First-principles data

the Mg-Sc-Co compound Mg2Sc2Co (I4/mmm, no. 139) was studied in LAK (remark: doubtful: it relaxed to a cell whose proportions differ from the given one's by over 8%), where its density of states within about 0.2 eV of the Fermi level equals 0.297 states/eV per atom, its spin polarisation near the Fermi level equals 46.73 % and its largest spin moment on one atom equals 1.690 μB.
Within GGA-PBEsol, W2Mo2CrN5 (P3m1) (P3m1 order with 4% unlike pairs) is found to have an energy of formation of -0.4 eV per atom.
Within GGA-PBEsol, the mercury chromium oxide HgCr2O4 (I41/amd, no. 141) (-3% biaxial strain in the (100) plane, other dimensions held) is found to have a net moment of 0.0 μB per atom.
Within r²SCAN, cubic perovskite NiKF3 (-0.75% biaxial strain in the (001) plane) is found to have a net moment of 0.0 μB per atom.
the thallium bismuth sulfide TlBiS (C2/m, no. 12) was studied in MS1, where its density of states within about 0.2 eV of the Fermi level equals 0.364 states/eV per atom.
Within r²SCAN, bcc Cr is found to have a volume of 11 Å³ per atom. Experiment gives it a volume of 11.99 Å³/atom (diffraction).
Within r²SCAN, the copper lead tungsten selenide Cu6PbWSe8 (F-43m, no. 216) is found to have an energy of formation of -0.3 eV per atom.
Within PET-OMAD-S (machine-learned potential), RbSbSeTe (R3m) is found to have a lowest optical phonon at the zone centre (negative if imaginary) of 54.45 cm⁻¹.
Within evGW@r2SCAN, Ag3GeF7 (R3m) (+1.5% uniaxial strain along [11-20]) is found to have a calculated band gap of 4.3 eV.
Within G0W0+BSE, the tin titanium lead oxide Sn2TiPbO6 (P4mm, no. 99) is found to have a binding energy of the lowest direct exciton of 0.332 eV and a refractive index at 589 nm with excitons of 2.565.
Within GGA-PBEsol, CoNiInSb (Pmma) is found to have an energy of formation of -0.1 eV per atom.
LaCN2Cl (P21/m, no. 11) (-2.4% biaxial strain in the (001) plane) was studied in vdW-DF, where its mean electron mass equals 1.96 electron masses.
WSe2 (P-6m2) was studied in DFT-LDA, where its mean electron mass equals 0.50 electron masses.
Ni7Ge2Si2 (P3m1, no. 156) (at 9 GPa) was studied in MACE-MPA-0 (machine-learned potential), where its volume equals 12 Å³ per atom.
Rb2CuNiCl6 (P-3m1) was studied in HSE12s, where its largest spin moment on one atom equals 1.727 μB.
the uranium ruthenium boride URuB4 (Cmmm, no. 65) (+1% uniaxial strain along [001]) was studied in r²SCAN, where its volume equals 10 Å³ per atom.
the K-Tl-Zn-Bi compound KTlZn2Bi2 (P-3m1, no. 164) was studied in r2SCAN-L, where its density of states within about 0.2 eV of the Fermi level equals 0.072 states/eV per atom.
Within r²SCAN, Y2FeNiGe4 (Amm2) is found to have an elastic Debye temperature of 289.3 K.
Within rVV10, the Ca-Au-Ga-Al compound Ca2Au2Ga3Al (Cm, no. 8) (+3.6% uniaxial strain along [100]) is found to have a density of states within about 0.2 eV of the Fermi level of 0.300 states/eV per atom.
Ni2Si3Ge (Pn-3m) was studied in MACE-MPA-0 (machine-learned potential), where its lowest optical phonon at the zone centre (negative if imaginary) equals 73.37 cm⁻¹.
C6H4F8N2O6 (P-1, no. 2) was studied in PET-OMat-S+D3(BJ) (machine-learned potential), where its volume equals 11 Å³ per atom. Experiment gives C6H4F8N2O6 (P-1) a volume of 11.69 Å³/atom (293 K, diffraction).
Within SCAN, In2Al10AsP7Sb4 (Cm) is found to have a calculated smallest direct gap of 0.447 eV.
Ga8Se5S3 (P3m1) was studied in r2SCAN+D3(BJ), where its hole mass (harmonic mean over directions) equals 0.390 m_e.
Within DD-RSH-CAM, half-Heusler PtTiGe (+1.5% uniaxial strain along [110]) is found to have a calculated smallest direct gap of 2.359 eV.